Calculated properties

- Mn4FeGe (Cmmm): r2SCAN maximum local magnetic moment 3.42 μ_B, saturation magnetic polarisation Js 0.00 T, unsigned degree of spin polarisation at EF 0.00 %, energy of the lowest non-ferromagnetic order relative to the ferromagnetic state -164 meV per magnetic atom
- triclinic Lu17MnAl6O36 (P1, #1): r2SCAN (remark: the magnetic order is undecided) maximum local magnetic moment 3.34 μ_B, saturation magnetic polarisation Js 0.06 T, energy of the lowest non-ferromagnetic order relative to the ferromagnetic state 0.0 meV per magnetic atom
- PuCu6Ga6 (Immm): r2SCAN maximum local magnetic moment 4.89 μ_B, saturation magnetic polarisation Js 0.00 T, unsigned degree of spin polarisation at EF 0.00 %, energy of the lowest non-ferromagnetic order relative to the ferromagnetic state -19 meV per magnetic atom
- tetragonal LiTiVO4 (P4322, #95): r2SCAN+U maximum local magnetic moment 1.48 μ_B, saturation magnetic polarisation Js 0.00 T, energy of the lowest non-ferromagnetic order relative to the ferromagnetic state -5 meV per magnetic atom
- monoclinic Sr2YbTaO6 (P21/c, #14): r2SCAN (remark: the magnetic order is undecided) maximum local magnetic moment 0.94 μ_B, saturation magnetic polarisation Js 0.00 T
- triclinic CaCrP2O7 (P-1, #2): r2SCAN+U maximum local magnetic moment 3.11 μ_B, saturation magnetic polarisation Js 0.00 T, energy of the lowest non-ferromagnetic order relative to the ferromagnetic state -9 meV per magnetic atom
- triclinic Cr8Hf7RuF48 (P-1, #2): r2SCAN+U (remark: the magnetic order is undecided) maximum local magnetic moment 3.17 μ_B, saturation magnetic polarisation Js 0.37 T, unsigned degree of spin polarisation at EF 100 %, energy of the lowest non-ferromagnetic order relative to the ferromagnetic state -13 meV per magnetic atom
- monoclinic Zr8Ge7OsO32 (C2, #5): r2SCAN maximum local magnetic moment 0.87 μ_B, saturation magnetic polarisation Js 0.00 T, energy of the lowest non-ferromagnetic order relative to the ferromagnetic state -4 meV per magnetic atom
- tetragonal SrCu16Fe7Sn8Se32 (I-42m, #121): r2SCAN maximum local magnetic moment 3.31 μ_B, saturation magnetic polarisation Js 0.00 T, energy of the lowest non-ferromagnetic order relative to the ferromagnetic state -18 meV per magnetic atom
- rhombohedral NiGeF6 (R-3, #148): r2SCAN+U maximum local magnetic moment 1.77 μ_B, saturation magnetic polarisation Js 0.00 T, energy of the lowest non-ferromagnetic order relative to the ferromagnetic state -1 meV per magnetic atom
- Sr8Y3Cu8CrNb4O32 (Cm): r2SCAN+U (remark: the magnetic order is undecided) maximum local magnetic moment 2.52 μ_B, saturation magnetic polarisation Js 0.05 T, energy of the lowest non-ferromagnetic order relative to the ferromagnetic state -131.2 meV per magnetic atom
- tetragonal RhPd2 (I4/mmm, #139): r2SCAN maximum local magnetic moment 1.31 μ_B, saturation magnetic polarisation Js 0.59 T, unsigned degree of spin polarisation at EF 56 %, energy of the lowest non-ferromagnetic order relative to the ferromagnetic state 49 meV per magnetic atom
- MnAl7Ti8N16 (P-1): r2SCAN maximum local magnetic moment 3.72 μ_B, saturation magnetic polarisation Js 0.00 T, unsigned degree of spin polarisation at EF 0.00 %, energy of the lowest non-ferromagnetic order relative to the ferromagnetic state -20 meV per magnetic atom
- cubic La2Ni21B6 (Fm-3m, #225): r2SCAN maximum local magnetic moment 0.41 μ_B, saturation magnetic polarisation Js 0.04 T, unsigned degree of spin polarisation at EF 10 %, energy of the lowest non-ferromagnetic order relative to the ferromagnetic state 5.7 meV per magnetic atom
- Fe4Si (I4/m): r2SCAN maximum local magnetic moment 2.63 μ_B, saturation magnetic polarisation Js 2.02 T, unsigned degree of spin polarisation at EF 25 %, energy of the lowest non-ferromagnetic order relative to the ferromagnetic state 151 meV per magnetic atom
- orthorhombic Zr5B6 (Cmmm, #65): r2SCAN (remark: the magnetic order is undecided) maximum local magnetic moment 0.10 μ_B, saturation magnetic polarisation Js 0.08 T, unsigned degree of spin polarisation at EF 33 %, energy of the lowest non-ferromagnetic order relative to the ferromagnetic state 4 meV per magnetic atom
- triclinic Ti19O30 (P1, #1): r2SCAN (remark: the magnetic order is undecided) maximum local magnetic moment 0.26 μ_B, saturation magnetic polarisation Js 0.02 T, unsigned degree of spin polarisation at EF 9 %, energy of the lowest non-ferromagnetic order relative to the ferromagnetic state -2 meV per magnetic atom
- triclinic Cu12OsO4(PO4)3 (P1, #1): r2SCAN (remark: the magnetic order is undecided) maximum local magnetic moment 0.35 μ_B, saturation magnetic polarisation Js 0.03 T, energy of the lowest non-ferromagnetic order relative to the ferromagnetic state -6 meV per magnetic atom
- Sr7Os4O19 (C2/m): r2SCAN maximum local magnetic moment 0.91 μ_B, saturation magnetic polarisation Js 0.00 T, unsigned degree of spin polarisation at EF 0.00 %
- triclinic SrCuHf7O16 (P1, #1): PBE0 (remark: the magnetic order is undecided) maximum local magnetic moment 0.72 μ_B, saturation magnetic polarisation Js 0.04 T, energy of the lowest non-ferromagnetic order relative to the ferromagnetic state 0.0 meV per magnetic atom
- manganosite (MnO): r2SCAN+U+rVV10 maximum local magnetic moment 4.24 μ_B, saturation magnetic polarisation Js 0.00 T, energy of the lowest non-ferromagnetic order relative to the ferromagnetic state -75.4 meV per magnetic atom; vs experimental value: ordered moment 5 μB (for Mn, neutron diffraction)
- monoclinic ScMoO4 (P2/c, #13): r2SCAN maximum local magnetic moment 0.43 μ_B, saturation magnetic polarisation Js 0.00 T, energy of the lowest non-ferromagnetic order relative to the ferromagnetic state -5 meV per magnetic atom
- L12 MnPt3: r2SCAN maximum local magnetic moment 4.06 μ_B, saturation magnetic polarisation Js 0.89 T, unsigned degree of spin polarisation at EF 22 %, energy of the lowest non-ferromagnetic order relative to the ferromagnetic state 29 meV per magnetic atom; vs experimental value: ordered moment 3.64 μB (Cu3Au type, for Mn), saturation magnetisation 0.5 T (AuCu3 type, 293 K)
- monoclinic Sr2RuTaO6 (C2/m, #12): r2SCAN maximum local magnetic moment 0.61 μ_B, saturation magnetic polarisation Js 0.09 T, unsigned degree of spin polarisation at EF 100 %, energy of the lowest non-ferromagnetic order relative to the ferromagnetic state 40 meV per magnetic atom
- orthorhombic CaFe2O4 (Pnma, #62): r2SCAN+U+rVV10 maximum local magnetic moment 3.97 μ_B, saturation magnetic polarisation Js 0.00 T, energy of the lowest non-ferromagnetic order relative to the ferromagnetic state -99 meV per magnetic atom; vs experimental value: ordered moment 4 μB (for Fe, 4.2 K)
- orthorhombic SmMnSi2 (Cmcm, #63): r2SCAN (remark: 4f moments left out) maximum local magnetic moment 3.10 μ_B, saturation magnetic polarisation Js 0.00 T, unsigned degree of spin polarisation at EF 0.00 %, energy of the lowest non-ferromagnetic order relative to the ferromagnetic state -44 meV per magnetic atom; vs experimental value: net moment 0.475 μB/atom (extrapolated to infinite field, at 4.2 K, by magnetic measurements, on a polycrystal)
- tetragonal TiTaSb (I4/mmm, #139): r2SCAN maximum local magnetic moment 0.59 μ_B, saturation magnetic polarisation Js 0.00 T, unsigned degree of spin polarisation at EF 0.00 %, energy of the lowest non-ferromagnetic order relative to the ferromagnetic state -11 meV per magnetic atom
- tetragonal ScTi2Co3 (P4/mmm, #123): r2SCAN maximum local magnetic moment 1.34 μ_B, saturation magnetic polarisation Js 0.28 T, unsigned degree of spin polarisation at EF 72 %, energy of the lowest non-ferromagnetic order relative to the ferromagnetic state 44 meV per magnetic atom
- hexagonal Nb3MoSe8 (P63/mmc, #194): r2SCAN+rVV10 (remark: the magnetic order is undecided) maximum local magnetic moment 0.31 μ_B, saturation magnetic polarisation Js 0.00 T, unsigned degree of spin polarisation at EF 0.00 %, energy of the lowest non-ferromagnetic order relative to the ferromagnetic state -1 meV per magnetic atom
- Ca7ZnV8O16 (C2/m): HSE06 maximum local magnetic moment 2.21 μ_B, saturation magnetic polarisation Js 0.00 T, energy of the lowest non-ferromagnetic order relative to the ferromagnetic state -140 meV per magnetic atom
- Ba5Y8Mn4O21 (I4/m): r2SCAN+U maximum local magnetic moment 3.97 μ_B, saturation magnetic polarisation Js 0.00 T, energy of the lowest non-ferromagnetic order relative to the ferromagnetic state -5 meV per magnetic atom
- triclinic Ag24RuP7Te32 (P1, #1): r2SCAN+rVV10 maximum local magnetic moment 1.30 μ_B, saturation magnetic polarisation Js 0.02 T